DFT results

* CaPbSeO6 [#149]: DFT (PBEsol) stiffness matrix element C33 108.0 GPa, stiffness matrix element C44 37.92 GPa, Poisson's ratio (Hill) 0.303, polycrystalline longitudinal elastic wave velocity v_l 5.165 km/s, speed of sound (shear waves, polycrystal) 2.746 km/s, θ_D from the mean sound velocity 386.3 K
* W4S2Se5Te [P3m1]: GFN1-xTB (tight binding) stiffness matrix element C33 99.33 GPa, stiffness matrix element C44 20.03 GPa, Poisson's ratio (Hill) 0.210
* Ti2MnRh2PdGa2 [P-4m2]: DFT (PBEsol) stiffness matrix element C33 263.6 GPa, stiffness matrix element C44 111.0 GPa, Poisson's ratio (Hill) 0.326, polycrystalline longitudinal elastic wave velocity v_l 5.871 km/s, speed of sound (shear waves, polycrystal) 2.984 km/s, θ_D from the mean sound velocity 417.5 K
* Sc5HfLi4 [#123], on the lattice of Sc5HfCu4: DFT (r2SCAN) stiffness matrix element C33 93.12 GPa, stiffness matrix element C44 39.26 GPa, Poisson's ratio (Hill) 0.341, polycrystalline longitudinal elastic wave velocity v_l 5.316 km/s, speed of sound (shear waves, polycrystal) 2.613 km/s, θ_D from the mean sound velocity 332.1 K
* RbAlAsH [P63mc], on the lattice of RbAlPH: hybrid DFT (HSE06) stiffness matrix element C33 64.79 GPa, stiffness matrix element C44 26.31 GPa, Poisson's ratio (Hill) 0.265, polycrystalline longitudinal elastic wave velocity v_l 4.832 km/s, speed of sound (shear waves, polycrystal) 2.731 km/s, θ_D from the mean sound velocity 324.0 K
* BaAlTe2F [#123]: DFT (PBEsol) stiffness matrix element C33 96.53 GPa, stiffness matrix element C44 33.93 GPa, Poisson's ratio (Hill) 0.242, polycrystalline longitudinal elastic wave velocity v_l 4.112 km/s, speed of sound (shear waves, polycrystal) 2.397 km/s, θ_D from the mean sound velocity 269.3 K
* A-type Y2O3 [P-3m1]: DFT (r2SCAN) stiffness matrix element C33 183.3 GPa, stiffness matrix element C44 88.05 GPa, Poisson's ratio (Hill) 0.347, polycrystalline longitudinal elastic wave velocity v_l 6.308 km/s, speed of sound (shear waves, polycrystal) 3.056 km/s, θ_D from the mean sound velocity 429.0 K; vs experimental value: Y2O3 (Ia-3): Poisson's ratio = 0.298 (293 K), longitudinal speed of sound = 6.88 km/s (at room temperature, by a pulse-echo method, on a polycrystal), transverse speed of sound = 3.712 km/s (polycrystal, 99.7% dense, ultrasonic), Debye temperature = 460 K (approximate)
* MgPd5Cu2 [#139]: DFT (PBEsol) stiffness matrix element C33 191.9 GPa, stiffness matrix element C44 90.57 GPa, Poisson's ratio (Hill) 0.358, polycrystalline longitudinal elastic wave velocity v_l 4.816 km/s, speed of sound (shear waves, polycrystal) 2.264 km/s, θ_D from the mean sound velocity 315.0 K